First-principles data

ordered Sr₀.₅Ca₀.₅Cd₂Sb₂ (P3̄m1) by PET-MAD-S 1.6 (machine-learned potential) -> formation energy -0.62 eV/atom
PdPtSbSn(112̄0) surface (P3m1), 4.1 Å film by GGA-PBEsol -> WF 4.57 eV
ordered Sc₂Se₁.₅Te₁.₅, neutral Se vacancy (VSe) (6-fold site) in a sheet, 20-atom cell, from the pure elements by MACE-MPA-0 (machine-learned potential) -> formation energy E_f 3.82 eV
In2Al2P3Bi (Pm), Ge substituting for Bi, 1 in 4 by r²SCAN (remark: doubtful) -> total magnetization of the cell 0.333 μ_B, maximum spin magnetic moment on a single atom 0.031 μ_B
Fe2O3 (R-3c), (0001) surface, 8.8 Å film by rigid-ion Morse (force field) -> surface energy γ 3.66 J/m² [measured: Fe2O3 (haematite, R-3c): mean surface energy 1.357 J/m² (surface free energy in vacuo)]
FeNaF₃ (Cmcm) by PBEsol+U -> maximum spin magnetic moment on a single atom 3.720 μ_B [measured: FeNaF3 (Pnma): ordered moment 4.246 μB (for Fe, 2 K, neutron powder diffraction)]
ordered In₀.₅Al₁.₅O₃ (R3) by HSE -> computed Eg 5.46 eV
TiSSe, Se-site Cl (ClSe) in a sheet, 1 in 12 by optB88-vdW (remark: doubtful) -> WF 5.48 eV
Hf2Zr2NbC3N2 (Imm2) by rSCAN (remark: doubtful: it includes the strain energy of another functional's geometry) -> formation energy -1.41 eV/atom
ordered ZrVGe₀.₅Si₀.₅ (P4mm), neutral Ge-on-Zr antisite defect (Ge_Zr) (5-fold site), 24-atom cell by GGA-PBEsol -> DOS within ~0.4 eV of EF 0.587 states/eV per atom
W₇Ti (P2/m) by GGA-PBE -> a 2.768 Å, cell parameter along the b axis 4.486 Å, lattice constant c 10.40 Å
HfCaO₂F₂(112̄0) surface (R3m), 5.6 Å film by GGA-PBE -> electron affinity χ 2.73 eV
ordered Mg₀.₅Hg₀.₅S₀.₇₅Se₀.₂₅(112̄0) surface (R3m), 6.3 Å film by GGA-PBE -> electron affinity χ 4.19 eV
ordered CdSe₀.₅Te₀.₅ (P2), neutral Se vacancy (VSe) (site 2 of 2), 24-atom cell by LDA -> computed largest Eg near the Fermi energy 0.855 eV, computed gap between the highest occupied and lowest unoccupied levels 0.855 eV
Pt (Fm-3m), (110) surface, 20.8 Å film by LDA (remark: doubtful: it includes the strain energy of another functional's geometry) -> surface energy γ 2.51 J/m² [measured: Pt (Fm-3m): mean surface energy 2.28 J/m² (solid at melting point)]
LuKS₂ (R3̄m), neutral native S interstitial (Sᵢ), 28-atom cell, from the pure elements by WC (remark: doubtful: it includes the strain energy of another functional's geometry) -> formation energy E_f 1.16 eV
Cs2PtCl5F (I4mm) by PET-MAD-S 1.6 (machine-learned potential) -> speed of sound (shear waves, polycrystal) 1.338 km s⁻¹, θD from the mean sound velocity 143.1 K
NiPt₂CoSi₂ (R3m), Si-site Zn (ZnSi) (next to 1 Co, 3 Ni and 3 Pt), 25% Zn by r²SCAN -> a 3.875 Å, lattice constant c 19.33 Å, average distance from the dopant site to its 7 nearest neighbors 2.405 Å, ΔV_atom/V_atom 2.158 %
2H-AlP by MACE-MPA-0 (machine-learned potential) -> V/N 20.8 Å³ per atom
NiPd(001) surface (Pmmn), 16.2 Å film by vdW-DF-cx (remark: doubtful: it includes the strain energy of another functional's geometry) -> surface energy γ 2.23 J/m²
Li2AuP (P63/mmc), Zn substituting for Li, 1 in 16 by r2SCAN+SOC -> DOS within ~0.4 eV of EF 0.123 states/eV per atom
C11b CuHf₂, neutral interstitial O (Oᵢ), 27-atom cell by LDA -> DOS within ~0.4 eV of EF 0.592 states/eV per atom
Al₃Rh₂Ir(001) surface (C2/m), 12.6 Å film by GGA-PBE -> WF 4.76 eV
AuHO2 (Pmn21), sheet, 5 layers by rVV10 -> energy of cleavage 0.47 J/m²